Relaxed structures from a DFT study of I on P's site in InP (F-43m)

They can include metastable forms and reference structures, such as a clean host or a free molecule. Learned potentials proposed many of the starting structures, and made any amorphous part.

A periodic cell (IIn27P26), relaxed in r2SCAN+rVV10 with forces of up to 0.15 eV/Å left:
54
Lattice="-8.8286 0 8.8286 0 8.8286 8.8286 -8.8286 8.8286 0" pbc="T T T"
In -2.983 0.034 2.978
In -8.591 11.545 3.231
In -6.629 9.523 3.529
P -4.383 4.408 4.366
P -7.495 7.354 4.471
P -10.349 10.245 4.501
In -2.917 2.964 5.837
In -0.023 5.837 5.825
In -5.849 5.956 5.755
In -11.751 5.867 5.924
In -8.962 8.754 6.031
P -7.37 4.481 7.216
P -4.425 7.361 7.325
P -13.134 10.269 7.275
P -7.362 10.315 7.31
P -10.318 13.252 7.355
P -10.343 7.265 7.511
In -5.552 3.299 8.429
In -0.317 8.511 8.447
In -2.945 5.92 8.819
In -5.9 8.86 8.786
In -8.823 11.779 8.798
In -11.671 2.913 8.891
In -8.785 5.794 8.894
In -14.627 5.946 8.958
In -11.847 8.756 8.95
I -15.657 9.806 9.511
P -7.343 7.369 10.277
P -10.294 10.303 10.276
P -4.413 10.29 10.285
P -7.358 13.229 10.294
P -13.228 13.295 10.314
P -10.333 16.195 10.331
P -10.042 4.163 10.409
P -13.266 7.385 10.522
In -11.67 5.775 11.643
In -11.767 11.761 11.736
In -8.832 14.691 11.745
In -5.89 5.952 11.785
In -8.845 8.822 11.751
In -5.882 11.77 11.764
P -10.297 7.309 13.194
P -7.336 10.258 13.217
P -10.317 13.235 13.223
P -13.26 10.382 13.259
P -16.096 13.304 13.302
P -13.212 16.167 13.275
In -11.841 8.78 14.581
In -8.811 11.742 14.636
In -14.724 17.637 14.724
In -14.62 11.889 14.822
P -10.372 10.293 16.049
P -16.167 16.03 16.115
P -13.152 13.271 16.324

A periodic cell (IIn27P26), relaxed in r2SCAN+rVV10 with forces of up to 0.11 eV/Å left:
54
Lattice="-8.8286 0 8.8286 0 8.8286 8.8286 -8.8286 8.8286 0" pbc="T T T"
In -2.842 2.949 0.127
In -5.872 5.963 0.11
In -11.812 8.839 3.006
In -6.307 9.241 3.245
In -8.39 11.335 3.193
P -4.402 4.421 4.364
P -7.466 7.349 4.47
P -10.289 10.222 4.466
In -2.862 2.972 5.771
In -0.041 5.786 5.769
In -5.863 5.953 5.778
In -11.763 5.886 5.973
In -8.926 8.756 6.028
P -7.384 4.516 7.245
P -13.121 10.314 7.218
P -4.415 7.351 7.34
P -7.346 10.306 7.33
P -10.314 13.242 7.351
P -10.347 7.302 7.54
In -5.486 3.378 8.386
In -0.409 8.432 8.418
In -2.936 5.906 8.837
In -5.887 8.849 8.807
In -8.817 11.772 8.798
In -8.823 5.797 8.945
In -11.876 8.837 8.927
I -15.9 10.032 9.259
P -7.335 7.366 10.299
P -10.292 10.311 10.288
P -4.409 10.277 10.315
P -7.369 13.226 10.309
P -13.208 13.288 10.341
P -10.332 16.16 10.368
P -10.054 4.181 10.493
P -13.374 7.487 10.492
In -11.739 5.844 11.66
In -5.883 5.941 11.804
In -8.841 8.821 11.756
In -11.726 11.776 11.773
In -5.888 11.761 11.769
In -8.822 14.669 11.794
P -10.316 7.329 13.196
P -7.36 10.276 13.231
P -13.227 10.396 13.274
P -16.098 13.246 13.269
P -10.313 13.248 13.285
P -13.228 16.168 13.31
In -11.839 8.8 14.608
In -5.926 8.827 14.737
In -8.814 11.737 14.697
In -14.625 11.876 14.823
P -10.408 10.304 16.09
P -16.216 16.013 16.073
P -13.178 13.279 16.358

A periodic cell (IIn27P26, charge +1, atomic moments summing to 0.5 μB), relaxed in r2SCAN+rVV10 with forces of up to 0.12 eV/Å left:
54
Lattice="-8.8286 0 8.8286 0 8.8286 8.8286 -8.8286 8.8286 0" pbc="T T T"
In -2.963 0.015 2.95
In -5.867 2.958 2.944
In -0.197 3.155 3.129
In -5.671 8.637 3.137
P -4.391 4.418 4.419
P -7.369 7.329 4.432
P -10.304 10.279 4.44
In -5.862 0.015 5.848
In -11.761 5.886 5.876
In -5.856 5.898 5.891
In -8.8 8.844 5.91
In -11.744 11.792 5.896
In -5.87 11.753 5.915
P -7.385 4.441 7.321
P -10.294 7.359 7.342
P -13.199 10.278 7.333
P -4.396 7.347 7.374
P -7.338 10.294 7.376
P -10.276 13.251 7.364
In -0.541 8.258 8.275
In -5.682 3.152 8.615
In -8.813 5.927 8.825
In -11.728 8.844 8.836
In -5.865 8.824 8.829
In -8.817 11.777 8.822
In -2.971 11.768 8.826
In -5.881 14.687 8.824
In -11.766 14.698 8.857
I -16.275 10.171 10.195
P -10.319 4.44 10.252
P -13.207 7.329 10.267
P -7.343 7.366 10.297
P -10.264 10.294 10.301
P -4.415 10.3 10.305
P -7.341 13.23 10.296
P -13.233 13.222 10.352
P -10.343 16.143 10.387
In -11.75 5.897 11.78
In -5.879 5.916 11.763
In -8.811 8.825 11.774
In -11.724 11.753 11.77
In -8.81 14.686 11.758
P -10.267 7.346 13.24
P -7.335 10.301 13.225
P -16.118 13.224 13.238
P -10.285 13.243 13.239
P -13.224 16.186 13.244
P -13.205 10.32 13.263
In -11.738 8.819 14.727
In -8.811 11.768 14.671
In -17.616 14.701 14.703
P -16.085 16.146 16.126
P -10.31 10.381 16.158
P -13.228 13.244 16.179
